DFT results

CsBiS₂ (P2₁/m, No. 11) | r2SCAN+rVV10 | V/N: 31 Å³ per atom
KLuSe₂ (Fd3̄m, No. 227) | DFT-r2SCAN | V/N: 27 Å³ per atom
MgCoAl₂ (P2₁/c, No. 14) | r2SCAN+rVV10 | V/N: 15 Å³ per atom
Mn₃HF₅ (Pmn2₁, No. 31) | DFT-r2SCAN | V/N: 12 Å³ per atom
β-B2O3 (Cmc21) | DFT-PBE | V/N: 8 Å³ per atom; vs expt.: B2O3 (P3121): volume = 9.05 Å³/atom (diffraction)
Rb₃VS₄ (I4̄3m, No. 217) | DFT-PBE | V/N: 33 Å³ per atom; vs expt.: Rb3VS4 (Pnma): volume = 29.94 Å³/atom (153 K, diffraction)
CsAgH₂ (I4̄2d, No. 122) | DFT-r2SCAN | V/N: 20 Å³ per atom
BeSc2(SO4)4 (P-4) | DFT-r2SCAN | V/N: 15 Å³ per atom
Li5AlGe2 (P-6m2) | DFT-PBE | V/N: 17 Å³ per atom
Lu(OH)₂Cl (P2₁/m, No. 11) | r2SCAN+rVV10 | V/N: 11 Å³ per atom; vs expt.: volume = 11.46 Å³/atom (140 K, diffraction)
PICl₆ (P1, No. 1) | PBE+D3 | V/N: 33 Å³ per atom
ScZnAl (Cmcm, No. 63) | DFT-r2SCAN | V/N: 17 Å³ per atom
GdAu₂Si₂ (I4/mmm, No. 139) | DFT-r2SCAN | V/N: 19 Å³ per atom; vs expt.: volume = 18.30 Å³/atom (diffraction)
K2NaTiF6 (Immm) | r2SCAN+U | V/N: 15 Å³ per atom
Tm₂BeSiO₆ (P2₁/c, No. 14) | DFT-PBE | V/N: 9 Å³ per atom
MgMnB₂O₅ (P1̄, No. 2) | r2SCAN+U | V/N: 10 Å³ per atom
CsKO (F4̄3m, No. 216) | r2SCAN+rVV10 | V/N: 25 Å³ per atom
Ga₂V₃O₈ (C2/m, No. 12) | r2SCAN+U | V/N: 11 Å³ per atom
Cs₂HgPdCl₆ (I4/mmm, No. 139) | r2SCAN+rVV10 | V/N: 29 Å³ per atom; vs expt.: volume = 30.03 Å³/atom (diffraction)
CsHoS₂ (P6₃/mmc, No. 194) | r2SCAN+rVV10 | V/N: 28 Å³ per atom
LiAuBr4 (P-42c) | DFT-HSE06 | V/N: 32 Å³ per atom
KLaMg₇As₆ (P312, No. 149) | DFT-r2SCAN | V/N: 24 Å³ per atom
BaSi(BO3)2 (C2/c) | DFT-r2SCAN | V/N: 14 Å³ per atom
TiWO₄ (I4₁md, No. 109) | DFT-r2SCAN | V/N: 11 Å³ per atom
RbCu2I3 (Cmcm) | DFT-r2SCAN | V/N: 35 Å³ per atom
NpNiB₄ (Cmmm, No. 65) | DFT-r2SCAN | V/N: 10 Å³ per atom
MgInF3 (Pm-3m) | r2SCAN+rVV10 | V/N: 13 Å³ per atom
Lu₂HfO₅ (C2/c, No. 15) | DFT-r2SCAN | V/N: 14 Å³ per atom
Hf6Ta2Ni2Al9 (P-6m2) | DFT-r2SCAN | V/N: 17 Å³ per atom
Tl2GeTe4 (I222) | r2SCAN+rVV10 | V/N: 35 Å³ per atom
NbI₃ (Pmmn, No. 59) | r2SCAN+D4 | V/N: 37 Å³ per atom
MnWI₅ (Cmme, No. 67) | r2SCAN+U+rVV10 | V/N: 40 Å³ per atom